Simulation summary

Compound  Symmetry  System  Method  Result  measured
cubic AlCsO$_2$  No. 227  -  DFT (PBE)  lattice constant a 8.207 Å; density 4.611 g/cm³; mean distance to the nearest neighbour 2.183 Å; mean distance from O to its 2 nearest neighbours 1.777 Å  a = 8.098 Å (diffraction)
CsRbPdCl6  F-43m  -  DFT (r2SCAN)  lattice constant a 10.13 Å  -
tetragonal In$_2$BP$_2$As  No. 119  -  DFT (PBEsol)  lattice constant a 3.789 Å; lattice constant c 17.36 Å; density 5.028 g/cm³; mean distance to the nearest neighbour 2.330 Å; shortest distance between two atoms 2.143 Å  -
tetragonal ordered AlP$_{0.25}$As$_{0.5}$Sb$_{0.25}$  No. 111  -  DFT (r2SCAN)  lattice constant a 5.754 Å; lattice constant c 5.748 Å  -
L12 AgAu$_3$  -  -  DFT (r2SCAN)  lattice constant a 4.117 Å; density 16.62 g/cm³; mean distance to the nearest neighbour 2.911 Å; shortest distance between two atoms 2.911 Å  -
B20 PtAl  -  -  DFT (r2SCAN)  lattice constant a 4.878 Å  a = 4.866 Å (FeSi type)
monoclinic NbAs$_2$  No. 12  -  DFT (PBEsol)  lattice constant a 9.329 Å; lattice constant b 3.364 Å; lattice constant c 7.770 Å; density 7.591 g/cm³; mean distance to the nearest neighbour 2.596 Å; β of the conventional cell 119.4 °  a = 9.356, b = 3.383, c = 7.797 Å (powder X-ray diffraction, on the paper's own axes), density = 7.41 g/cm³ (monoclinic)
orthorhombic Ni$_3$CoSi$_8$  No. 47  -  DFT (PBEsol)  lattice constant a 3.793 Å; lattice constant b 5.340 Å; lattice constant c 7.583 Å  -
trigonal ZrHf$_2$S$_5$Se  No. 156  point defect Cl$_{\mathrm{Se}}$, 1 in 4  r2SCAN+D3(BJ)  lattice constant a 3.644 Å; lattice constant c 17.74 Å; mean distance from the doped site to its 3 nearest neighbours 2.643 Å; change in volume per atom -0.804 %  -
C49 ZrSi$_2$  -  -  DFT (PBEsol)  lattice constant a 3.675 Å; lattice constant b 14.57 Å; lattice constant c 3.661 Å; density 4.995 g/cm³; mean distance to the nearest neighbour 2.568 Å; shortest distance between two atoms 2.411 Å  a = 3.698, b = 14.761, c = 3.665 Å (X-ray powder diffraction, on the paper's own axes), density = 4.83 g/cm³
tetragonal FeLiP  No. 129  point defect Mn$_{\mathrm{Fe}}$, 1 in 8  DFT (PBEsol)  lattice constant a 3.650 Å; lattice constant c 5.912 Å; mean distance from the doped site to its 4 nearest neighbours 2.241 Å; change in volume per atom 0.220 %  -
triclinic Si$_7$C  No. 2  point defect N$_{\mathrm{C}}$, 1 in 4  DFT (r2SCAN)  lattice constant a 3.729 Å; lattice constant b 6.322 Å; lattice constant c 12.04 Å; mean distance from the doped site to its 4 nearest neighbours 2.136 Å; change in volume per atom 0.769 %  -
Sn3S2Se  P-3m1  -  DFT (PBEsol)  lattice constant a 4.116 Å; lattice constant c 10.04 Å  -
orthorhombic PbTlPS$_4$  No. 62  point defect Sn$_{\mathrm{P}}$, 1 in 4  DFT (PBEsol)  lattice constant a 12.71 Å; lattice constant b 6.315 Å; lattice constant c 8.672 Å; mean distance from the doped site to its 4 nearest neighbours 2.395 Å; change in volume per atom 1.441 %  -
hexagonal HfSi  No. 194  -  DFT (PBE)  lattice constant a 3.737 Å; lattice constant c 6.649 Å; density 8.532 g/cm³; mean distance to the nearest neighbour 2.724 Å; shortest distance between two atoms 2.724 Å  HfSi (FeB type, Pnma): density = 10.27 g/cm³
cubic NiRbCsF$_6$  No. 216  -  DFT (PBEsol)  lattice constant a 8.665 Å  -
cubic Cu$_2$O  No. 224  point defect N$_{\mathrm{O}}$, 1 in 8  DFT (PBEsol)  lattice constant a 4.216 Å; mean distance from the doped site to its 4 nearest neighbours 1.789 Å; change in volume per atom -0.542 %  -
tetragonal SnSi$_2$Ge$_3$  No. 119  -  DFT (PBE)  lattice constant a 4.092 Å; lattice constant c 17.51 Å  -
orthorhombic ordered TiSe$_{0.5}$S$_{0.5}$  No. 44  -  DFT (PBEsol)  lattice constant a 3.296 Å; lattice constant b 6.560 Å; lattice constant c 5.711 Å; density 5.561 g/cm³; mean distance to the nearest neighbour 2.496 Å; shortest distance between two atoms 2.492 Å  -
Ga2AlP3  C2/m  C substituting for P (next to 2 Al, 1 Ga and 1 P), 16.7% C  DFT (PBE)  lattice constant a 19.56 Å; lattice constant b 3.704 Å; lattice constant c 6.778 Å; mean distance from the doped site to its 4 nearest neighbours 2.036 Å; change in volume per atom -8.668 %  -
monoclinic ordered PtGe$_{0.25}$Si$_{0.75}$  No. 6  -  DFT (PBE)  lattice constant a 5.712 Å; lattice constant b 3.649 Å; lattice constant c 6.048 Å; β of the conventional cell 90.20 °  -
rhombohedral Ga$_6$InAs$_2$Sb$_5$  No. 160  -  DFT (r2SCAN)  lattice constant a 4.291 Å; lattice constant c 73.55 Å  -
tetragonal ordered Ta$_{0.5}$Nb$_{0.5}$Ru  No. 123  -  DFT (PBEsol)  lattice constant a 3.031 Å; lattice constant c 6.772 Å  -
monoclinic BiSb$_3$S$_2$Te$_4$  No. 8  -  PBE+D3(BJ)  lattice constant a 7.235 Å; lattice constant b 4.181 Å; lattice constant c 19.38 Å  -
monoclinic ordered GaP$_{0.25}$As$_{0.75}$  No. 6  point defect Ge$_{\mathrm{As}}$ (site 1 of 3), 16.7% Ge  DFT (PBEsol)  lattice constant a 6.568 Å; lattice constant b 3.929 Å; lattice constant c 6.823 Å; mean distance from the doped site to its 4 nearest neighbours 2.421 Å; change in volume per atom 0.039 %  -
VWMoSi6  Fmm2  -  DFT (PBEsol)  lattice constant a 4.486 Å; lattice constant b 7.798 Å; lattice constant c 13.44 Å; density 7.051 g/cm³; mean distance to the nearest neighbour 2.566 Å; shortest distance between two atoms 2.555 Å  -
Ta2O5  -  (010) film, about 13 Å thick  DFT (PBE)  lattice constant a 3.876 Å; lattice constant b 3.894 Å; mean distance to the nearest neighbour 1.944 Å; height between the outermost atoms 11.10 Å  -
NaCl-type SnSb  -  point defect Ga$_{\mathrm{Sb}}$, 1 in 16  DFT (PBEsol)  lattice constant a 6.070 Å; mean distance from the doped site to its 6 nearest neighbours 2.965 Å; change in volume per atom -1.023 %  -
NiSi3P4  I-42m  -  DFT (r2SCAN)  lattice constant a 5.167 Å; lattice constant c 10.34 Å  a = 5.155, c = 10.345 Å (tetragonal famatinite type, 300 K, powder XRD)
monoclinic Cu$_5$Ni  No. 12  -  DFT (PBE)  lattice constant a 8.046 Å; lattice constant b 3.630 Å; lattice constant c 5.104 Å; density 8.817 g/cm³; mean distance to the nearest neighbour 2.540 Å; β of the conventional cell 108.0 °  -
orthorhombic ordered Ta$_{0.5}$Nb$_{0.5}$B  No. 38  point defect Cl$_{\mathrm{B}}$ (site 1 of 2), 7.14% Cl  DFT (PBEsol)  lattice constant a 3.212 Å; lattice constant b 3.280 Å; lattice constant c 8.672 Å; mean distance from the doped site to its 2 nearest neighbours 2.323 Å; change in volume per atom 2.326 %  -
Nb  Im-3m  -  DFT (PBEsol)  lattice constant a 3.272 Å  a = 3.3 Å (body-centred cubic, 300 K, X-ray diffraction)